{"formula": "rhombohedral HgCd3Se2Te2", "sg": "R3m", "case": "-2% isotropic strain within the (10-10) plane", "xc": "r2SCAN meta-GGA", "volume [Å³/atom]": 31.5}
{"formula": "orthorhombic Rh5CoAl6", "sg": "Cmmm", "xc": "DFT (PBEsol)", "remark": "without LO-TO splitting", "highest zone-center phonon [cm-1]": 413}
{"formula": "trigonal LaTiNbO6", "sg": "P-31c", "xc": "MS2", "remark": "doubtful: it includes the strain energy of another functional's geometry", "formation energy [eV/atom]": -3.18}
{"formula": "rhombohedral Lu3O", "sg": "R-3c", "xc": "MACE-MPA-0 (machine-learned potential)", "remark": "without LO-TO splitting", "highest zone-center phonon [cm-1]": 260}
{"formula": "triclinic C12H12N2Te2", "sg": "P-1", "case": "pressurized to 4 GPa", "xc": "HSE06+D3(BJ)", "calculated band gap [eV]": 1.83}
{"formula": "tetragonal TiCoIrCu", "sg": "P4222", "xc": "PET-OMat-S (machine-learned potential)", "volume [Å³/atom]": 13.2}
{"formula": "B2 lanthanum antimonide", "xc": "HSEsol", "density of states within about 0.2 eV of the Fermi level [states/eV per atom]": 0.463}
{"formula": "monoclinic In3NAsSb", "sg": "Cm", "case": "Cm site ordering, fraction of unlike pairs = 56%", "xc": "HSE06 hybrid DFT", "remark": "doubtful: it includes the strain energy of another functional's geometry", "energy relative to the Cm order with 33% unlike pairs [meV/atom]": -46.22}
{"formula": "hexagonal Mn4SnC2As", "sg": "P-6m2", "xc": "DFT-LDA", "remark": "not the ground state", "orbital moment of the most magnetic element [μB]": 0.005, "Poisson's ratio (Hill average)": 0.304, "longitudinal speed of sound in a polycrystal [km/s]": 5.845, "transverse speed of sound in a polycrystal [km/s]": 3.099, "elastic Debye temperature [K]": 462.3}
{"formula": "tetragonal manganese distannide (MnSn2)", "sg": "I4/mcm", "case": "+2.4% strain along the [001] axis, no transverse cell relaxation", "xc": "DFT (PBEsol)", "mean distance to the nearest neighbour [Å]": 2.764, "shortest distance from Sn to its first shell of neighbours [Å]": 2.784, "longest distance from Sn to its first shell of neighbours [Å]": 3.471}
{"formula": "trigonal Ta2Sn3S10", "sg": "P-3m1", "case": "same cell size and shape as Ta2Sn3Se10", "xc": "DFT-LDA", "density of states within about 0.4 eV of the Fermi level [states/eV per atom]": 0.340}
{"formula": "monoclinic Hg4SnTe4Se", "sg": "Cm", "xc": "HSE06 hybrid DFT", "calculated band gap [eV]": 0.82}
{"formula": "monoclinic Cs4Rb4ZnHgBi4", "sg": "C2/m", "case": "pressurized to 1 GPa", "xc": "HSE06 hybrid DFT", "lattice constant a [Å]": 21.13, "lattice constant b [Å]": 6.266, "lattice constant c [Å]": 10.87, "density [g/cm³]": 4.631, "mean distance to the nearest neighbour [Å]": 3.305, "shortest distance from Cs to its first shell of neighbours [Å]": 3.744}
{"formula": "zinc-blende CdSe", "sg": "F-43m", "case": "+2.25% uniaxial strain along [111]", "xc": "Stillinger-Weber (force field)", "volume [Å³/atom]": 28.0, "measured": "unstrained CdSe (P63mc): volume = 28.05 Å³/atom (diffraction)"}
{"formula": "triclinic Ag5PdAl", "sg": "P1", "case": "pressurized to 16 GPa", "xc": "HSE06 hybrid DFT", "calculated band gap [eV]": 0.00}
{"formula": "hexagonal CoNi3", "sg": "P-6m2", "case": "+1% isotropic strain within the (0001) plane", "xc": "r2SCAN meta-GGA", "density of states within about 0.2 eV of the Fermi level [states/eV per atom]": 1.191, "mean Fermi velocity [10⁵ m/s]": 2.958, "spin polarisation near the Fermi level [%]": -76.27, "largest spin moment on one atom [μB]": 2.002, "energy relative to the unstrained cell [meV/atom]": 3.129, "mean in-plane stress, positive in tension [GPa]": 4.512, "measured": "unstrained CoNi3 (Fm-3m): ordered moment = 1.9 μB (for Co, neutron diffraction)"}
{"formula": "orthorhombic Ba2TiSTe2Se", "sg": "Immm", "xc": "MS2", "remark": "doubtful: it includes the strain energy of another functional's geometry", "formation energy [eV/atom]": -1.66}
{"formula": "CoPtIr2Si4", "sg": "Pm", "xc": "DFT (PBEsol)", "formation energy [eV/atom]": -0.71}
{"formula": "hexagonal Pd2Al", "sg": "P63/mmc", "case": "same cell size and shape as Pd2Pb", "xc": "rSCAN", "density of states within about 0.2 eV of the Fermi level [states/eV per atom]": 0.378}
{"formula": "tetragonal Ti2MnRh2AuGa2", "sg": "P-4m2", "xc": "PET-OMat-S (machine-learned potential)", "elastic constant C44 [GPa]": 89.92, "Poisson's ratio (Hill average)": 0.363, "longitudinal speed of sound in a polycrystal [km/s]": 4.916, "transverse speed of sound in a polycrystal [km/s]": 2.280, "elastic Debye temperature [K]": 313.5}
{"formula": "Fe5B2Ga", "sg": "I4/mcm", "xc": "r2SCAN meta-GGA", "magnetic moment [μB/atom]": 1.41}
{"formula": "monoclinic Sc6Bi2SbTe3", "sg": "C2/m", "case": "-3% isotropic strain within the (001) plane", "xc": "HSE12s+SOC", "calculated band gap [eV]": 0.00}
{"formula": "trigonal ScHf3C2Te2", "sg": "P3m1", "xc": "MACE-MPA-0 (machine-learned potential)", "formation energy [eV/atom]": -0.92}
{"formula": "orthorhombic Nb4W2Si3Ge", "sg": "Imma", "xc": "HISS", "density of states within about 0.4 eV of the Fermi level [states/eV per atom]": 0.426}